compound, symmetry, case, theory, remark, volume [Å³ per atom], experimental value
ScZrRhCu, F4̄3m, -, DFT-LDA, -, 16.3, -
Ca2SnPtO6, C2/m, -, DFT (PBEsol), -, 11.8, -
Ba₂IrZnO₆, Fm3̄m, at 12 GPa, MACE-MPA-0 (machine-learned potential), not the ground state, 12.8, -
Li₂MgZn, Fm3̄m, -, vdW-DF-cx, -, 16.4, -
Ba₂ZrSnO₆, Fm3̄m, -, r2SCAN meta-GGA, -, 14.5, -
AlSiTe₃, C2/m, -, rVV10, -, 30.1, -
ZnIn2, I4/mcm, -, r2SCAN meta-GGA, -, 22.1, -
V₂GaC, R3̄m, -, r²SCAN+rVV10, -, 11.8, -
TaIrSi, F-43m, -3% uniaxial strain along [111], BEEF-vdW, -, 17.3, unstrained TaIrSi (Pnma): volume = 14.64 Å³/atom (diffraction)
Cs₃AuI₂, I4/mmm, -, DFT (PBEsol), -, 52.9, -
MoRu2Ni, P-6m2, at 4.5 GPa, HSEsol, -, 12.8, -
strontium disilicide (SrSi₂), R3̄m, -, DFT (PBEsol), -, 23.5, SrSi2 (P4132): volume = 23.26 Å³/atom (diffraction)
tribarium silicate (Ba₃SiO₅), I4/mcm, -, r²SCAN+D3(BJ), -, 16.5, volume = 16.62 Å³/atom (diffraction)
FeSi2, P4/mmm, -0.8% biaxial strain in the (001) plane, SG4, -, 12.0, unstrained FeSi2 (P4/mmm): volume = 12.88 Å³/atom (diffraction)
BiSc3In2N6, P3m1, -, HSE06 hybrid DFT, -, 12.5, -
plumbous chloride (PbCl₂), P2₁/m, +0.5% biaxial strain in the (100) plane, DFT (PBEsol), -, 29.0, unstrained PbCl2 (Pnma): volume = 25.91 Å³/atom (diffraction)
KSePS, Cc, -, DFT (PBEsol), -, 28.1, -
AuInSe₂, R3̄m, -, HSE06 hybrid DFT, -, 27.7, -
Ga5Al3TeSe7, P3m1, -0.75% biaxial strain in the (0001) plane, PET-OMat-S+D3(BJ) (machine-learned potential), -, 24.9, -
ScAl3N4, Amm2, at 2 GPa, DFT-LDA, -, 11.0, -
Al4NP2As, Pmm2, -0.5% uniaxial strain along [001], GFN1-xTB (tight binding), -, 18.9, -
bromellite (beryllium monoxide), -, -0.75% uniaxial strain along [0001], Tersoff (force field), -, 7.4, unstrained BeO (P63mc): volume = 6.90 Å³/atom (diffraction)
NiAs-type TiAs, P63/mmc, at 8 GPa, DFT (PBEsol), -, 16.1, -
NiSn, P63/mmc, -, HSE06 hybrid DFT, -, 16.9, volume = 18.18 Å³/atom (diffraction)